With DFT-LDA, we obtain for the (101̄0) surface of 4H-germanium (film thickness: 6.9 Å, termination: H) an E_vac − E_CBM of 3.47 eV. With DFT-LDA, we obtain for the (010) surface of Pb₄S₅Sn in #71 (5.8-Å-thick slab) an E_vac − E_CBM of 3.16 eV. With DFT (PBEsol), we obtain for the (001) surface of InO₃Sc in #12 (13.1-Å-thick slab) an E_vac − E_CBM of 3.69 eV. With rev-vdW-DF2, we obtain for a sheet of Sb₂SnTe₄ in #166 (1L) an E_vac − E_CBM of 4.45 eV. Calculations on a sheet of CdS₂Sn in #160 (2 ML) with r2SCAN+D3(BJ) (remark: doubtful) yield an E_vac − E_CBM of 5.72 eV. Calculations on a sheet of 4H-tin(IV) sulfide in #186 (5 ML) with r2SCAN+rVV10 (remark: doubtful) yield an E_vac − E_CBM of 5.40 eV. Measurements on SnS2 (P-3m1) find an electron affinity of 4.2 eV. With PBE0@PBE, we obtain for a sheet of Ga₂InSSe₂ in #8 (1L) (remark: doubtful) an E_vac − E_CBM of 3.35 eV. With PBE+D3(BJ), we obtain for the (110) surface of zinc-blende gallium(III) arsenide (8.0-Å-thick slab) an E_vac − E_CBM of 3.95 eV. In the lab, the (110) surface of GaAs (F-43m) shows an electron affinity of 4.07 eV (single crystal, (110) face, photoelectric threshold minus gap). Calculations on the (100) surface of Al₂As₂BSb in #44 (7.8-Å-thick slab) with TPSS yield an E_vac − E_CBM of 4.50 eV. With DFT (PBE), we obtain for the (100) surface of GeSc₂Te₄ in #119 (5.9-Å-thick slab) an E_vac − E_CBM of 4.20 eV. With rev-vdW-DF2, we obtain for a sheet of Bi₂GeTe₄ in #166 (1L) an E_vac − E_CBM of 4.36 eV. Calculations on a neutral vacancy on the sulfur sublattice (V_{S}) in a sheet of tungsten disulphide (36-atom supercell) with DFT (PBEsol) yield an E_vac − E_CBM of 4.43 eV. Calculations on the (112̄0) surface of AlGaNP in #156 (3.5-Å-thick slab) with PBEsol+D3 yield an E_vac − E_CBM of 3.17 eV. Calculations on the (112̄0) surface of rhombohedral caesium germanium chloride in #160 (11.6-Å-thick slab) with r2SCAN meta-GGA yield an E_vac − E_CBM of 2.77 eV. With DFT (PBE), we obtain for the (100) surface of O₆SnSr₂Ti in #87 (8.5-Å-thick slab) an E_vac − E_CBM of 3.72 eV. With r2SCAN meta-GGA, we obtain for a sheet of WTeS in C2/m (2 layers) an E_vac − E_CBM of 3.72 eV. With PBE+D3, we obtain for a (001) film of potassium iodide (about 10 Å thick, with rubidium in place of the outermost potassium) an E_vac − E_CBM of 1.44 eV. Calculations on the (11-20) surface of Li4AgCuSb2 in R3m (9.2 Å film) with vdW-DF-C09 yield an E_vac − E_CBM of 3.11 eV. Calculations on the (001) surface of zinc(II) sulfide in #136 (7.6-Å-thick slab) with DFT (PBEsol) yield an E_vac − E_CBM of 3.54 eV. As measured, ZnS (cubic, F-43m) has an electron affinity of 3.9 eV (298 K). With DFT (PBEsol), we obtain for the (100) surface of Ruddlesden–Popper KLaO₄Ti (3.8-Å-thick slab) an E_vac − E_CBM of 1.67 eV. Calculations on the (112̄0) surface of ordered AlP₀.₅Sb₀.₅ in #160 (10.3-Å-thick slab) with rSCAN yield an E_vac − E_CBM of 4.62 eV. With HSE06@PBE, we obtain for the (100) surface of Al₂As₃Ga in #44 (8.1-Å-thick slab) an E_vac − E_CBM of 3.81 eV. Calculations on a sheet of ordered Sn₀.₇₅Si₀.₂₅S₂ in #12 (1L) with HSE06@PBE yield an E_vac − E_CBM of 5.13 eV. Calculations on the (010) surface of ordered Ga₀.₅Al₀.₅Sb in #8 (8.8-Å-thick slab) with HSE06@PBE yield an E_vac − E_CBM of 3.73 eV. With PBE+D3(BJ), we obtain for the (100) surface of InGaN2 in Pmn21 (5.1 Å film) an E_vac − E_CBM of 4.77 eV. With HSE06 hybrid DFT, we obtain for the (110) surface of galena (lead sulphide) (18.8-Å-thick slab) an E_vac − E_CBM of 3.92 eV. In the lab, PbS (Fm-3m) shows an electron affinity of 4.6 eV (300 K). With rSCAN, we obtain for the (101̄0) surface of cadmoselite (cadmium(II) selenide) (3.7-Å-thick slab) an E_vac − E_CBM of 3.73 eV. Experimentally, CdSe (hexagonal, P63mc) has an electron affinity of 4.95 eV. With PBE+D3, we obtain for the (0001) surface of hexagonal lanthanum(III) oxide in #164 (12.1-Å-thick slab) an E_vac − E_CBM of 1.41 eV. Measurements on La2O3 (P-3m1) find an electron affinity of 1.9 eV. With DFT (PBE), we obtain for a sheet of BiSbSc₂Se₂Te₄ (remark: doubtful) an E_vac − E_CBM of 4.62 eV. Calculations on a sheet of alpha-germanium monoselenide (2 ML) with HSE06 hybrid DFT yield an E_vac − E_CBM of 3.30 eV. When GeSe (Pnma) is measured, the electron affinity is 4.27 eV (ionisation energy less the band gap). With DFT (PBEsol), we obtain for the (111) surface of cubic strontium difluoride (10.0-Å-thick slab) an E_vac − E_CBM of 1.27 eV. Calculations on a sheet of ordered GeS₀.₂₅Se₀.₇₅ in #26 (1L) with r2SCAN meta-GGA yield an E_vac − E_CBM of 3.26 eV.